Q: What does DFT (r2SCAN) give for InCu₃Sr₄ (#25)?
A: The bulk elastic modulus is 28 GPa.

Task: estimate the DFT (r2SCAN) result for AlGaHgS₄ (#82).
Answer: mean atoms-in-molecules (AIM) charge on Hg 0.61 e, mean atoms-in-molecules (AIM) charge on Ga 1.33 e, mean atoms-in-molecules (AIM) charge on Al 2.34 e and mean atoms-in-molecules (AIM) charge on S -1.07 e

Q: What does GW (G₀W₀@r2SCAN) give for PbSr₂O₄ (#55)?
A: The theoretical E_g^dir is 3.07 eV, the quasi-particle pole strength at the valence band top is 0.74, the quasiparticle residue at the bottom of the conduction band is 0.80, the theoretical energy gap including spin-orbit interaction is 2.98 eV and the theoretical minimum direct band gap with spin-orbit coupling is 3.08 eV.
When it is measured, the band gap is 1.75 eV (orthorhombic Pbam, powder, 300 K, UV-Vis diffuse reflectance).

Q: What does r2SCAN shifted to the HSE06 gap + spin-orbit coupling give for Bi₂Cs₃Br₉ (#164)?
A: The static refractive index n(0) is 2.13, the high-frequency dielectric constant is 4.52, the optical constant n at 589 nm is 2.37, the double refraction at long wavelengths is 0.002, the birefringence Δn at 589 nm is 0.016 and the photon energy at which the direct absorption coefficient reaches 1 μm⁻¹ is 2.42 eV.